According to r2SCAN meta-GGA, LaTiNbO6 [Pc] has a density of 5.47 g/cm³, an energy above competing phases of 6 meV/atom and a cohesive energy of 6.95 eV/atom.
According to r2SCAN meta-GGA, PbZrS3 [Pnma] has an energy of formation of -1.32 eV per atom.
At the HSE06 hybrid DFT level, sulvanite-type copper niobium sulfide [P-43m] shows a theoretical band gap of 2.68 eV.
According to r2SCAN meta-GGA, FeMo2S4 [C2/c] has a mean electron mass of 2.99 electron masses.
At the r2SCAN+D4 level, bismuth bromide (BiBr3) [P2_1/c] shows a density of 5.70 g/cm³ and an energy above competing phases of 24 meV/atom. As measured, it has a density of 5720 kg/m³ (298 K).
According to r2SCAN meta-GGA, Zr2N2S [P63/mmc] has a mean electron mass of 0.44 electron masses.
At the HSE06 hybrid DFT level, BaLaAgCl6 [P3] shows a theoretical band gap of 5.25 eV.
At the r2SCAN+rVV10 level, Sr2SnSe3 [P-3m1] shows a density of 4.98 g/cm³, an energy above competing phases of 51 meV/atom and a cohesive energy of 4.28 eV/atom.
At the r2SCAN meta-GGA level, manganese(III) oxide (Mn2O3) [R-3] shows a density of 5.23 g/cm³, an energy above competing phases of 6 meV/atom and a cohesive energy of 5.06 eV/atom. As measured, Mn2O3 (phase not stated) has a cohesive energy of 4.76 eV per atom. As measured, Mn2O3 (α, Ia-3) has a density of 4.89 g/cm³ (298 K).
According to r2SCAN with independent particles and HSE06's gap, Ba2CdSe3 [Pnma] has an absorption coefficient at 589 nm of 0.00 per μm.
At the r2SCAN+rVV10 level, ScGaN2 [P3m1] shows an energy of formation of -1.29 eV per atom.
According to r2SCAN meta-GGA, TiRh8Cu3Sn4 [Pm-3m] has a volume of 14.8 Å³ per atom.
According to r2SCAN+rVV10, Rb2SiSb2 [Ibam] has a net moment of 0.00 μB per atom.
At the r2SCAN+rVV10 level, Ca3PtN [Cmcm] shows a net moment of 0.00 μB per atom.
At the r2SCAN+rVV10 level, rhombohedral vanadium sesquioxide shows a volume of 9.8 Å³ per atom. Measurements on V2O3 (R-3c) find a volume of 9.88 Å³/atom (diffraction).
According to DFT-LDA, NaCa2N [P63/mmc] has a net moment of 0.00 μB per atom.